Simulation summary

MACE-MPA-0 (machine-learned potential) gives MgCdSe2 (P4/mmm) a bulk modulus of 62 GPa.
EAM (force field) predicts that Fe5Co4Ni (P4/mmm) has a bulk modulus of 174 GPa.
DFT-r2SCAN predicts that Mg5CuNi2O8 (P4/mmm) (remark: doubtful) has a bulk modulus of 183 GPa.
DFT-PBEsol gives SnSi7 (P-4m2) a bulk modulus of 84 GPa.
DFT-PBEsol gives CuAl3P2Te2 (P-4m2) a bulk modulus of 72 GPa.
PET-OMat-S (machine-learned potential) gives FePt3Co8 (P2/m) a bulk modulus of 135 GPa.
EAM (force field) gives Fe4Pd3 (I4/mmm) a bulk modulus of 154 GPa.
PET-MAD-S 1.6 (machine-learned potential) gives AuCu3 (P4/nmm) a bulk modulus of 133 GPa. In the lab, AuCu3 (Pm-3m) shows a bulk modulus of 152 GPa.
DFT-r2SCAN predicts that chromium mononitride (I4/mmm) has a bulk modulus of 279 GPa. In experiments on CrN (Pnma), the bulk modulus is 243 GPa (zero-pressure modulus from compression).
MACE-MPA-0 (machine-learned potential) predicts that Sc4IrCo (P4/mmm) has a bulk modulus of 69 GPa.
EAM (force field) gives Co4PdPt3 (P-6m2) a bulk modulus of 229 GPa.
DFT-PBEsol predicts that Ti2Cd (P6_3/mmc) has a bulk modulus of 99 GPa.
DFT-PBEsol gives Ru3PtNiAl5 (P4mm) a bulk modulus of 205 GPa.
SevenNet-l3i5 (machine-learned potential) predicts that GdO2 (C2/m) has a bulk modulus of 124 GPa.
MACE-MPA-0 (machine-learned potential) predicts that Hf4AuZnC2 (P-6m2) has a bulk modulus of 115 GPa.
PET-OMat-S (machine-learned potential) predicts that Pt4Al (I4/m) has a bulk modulus of 218 GPa.
DFT-PBEsol gives Ni2CoAl3 (P4/mmm) a bulk modulus of 179 GPa.
DFT (LDA) predicts that CsKPdSi2 (P-6m2) has a bulk modulus of 23 GPa.
DFT-r2SCAN predicts that Pt2Ga5 (R-3m) has a bulk modulus of 101 GPa.
DFT-PBEsol predicts that Nb5MnPt4 (P4/mmm) has a bulk modulus of 246 GPa.
PET-OMat-S (machine-learned potential) gives GeSi4C5 (Cm) a bulk modulus of 198 GPa.
DFT-PBEsol predicts that HgAl2O4 (P-42m) has a bulk modulus of 106 GPa.
DFT-r2SCAN predicts that Ta3TiC2Pb2 (P3m1) (constrained to the Ta3TiC2Ge2 lattice) has a bulk modulus of 305 GPa.
PET-MAD-S 1.6 (machine-learned potential) gives CdInAsS (R3m) a bulk modulus of 56 GPa.
DFT-PBEsol gives Na2TiN2 (P-3m1) (constrained to the Cu2TiN2 lattice) (remark: doubtful: the result may have an error that comes from the set-up or the analysis) a bulk modulus of 117 GPa.
DFT-r2SCAN predicts that TiPt4Cu (F-43m) (on the lattice of TiCo4Cu) has a bulk modulus of 769 GPa.
DFT-PBEsol predicts that ScCr5 (C2/m) has a bulk modulus of 199 GPa.
SevenNet-l3i5 (machine-learned potential) gives SrMnSO6 (P312) a bulk modulus of 100 GPa.
SevenNet-0+D3(BJ) (machine-learned potential) predicts that NaLiZnTe2 (P3m1) has a bulk modulus of 29 GPa.
SevenNet-0 (machine-learned potential) gives TaSi3C4 (Amm2) a bulk modulus of 186 GPa.
DFT-r2SCAN gives ZrAuSb (Pnma) a bulk modulus of 106 GPa.
DFT-PBEsol predicts that Zr6RuSe (P-1) has a bulk modulus of 108 GPa.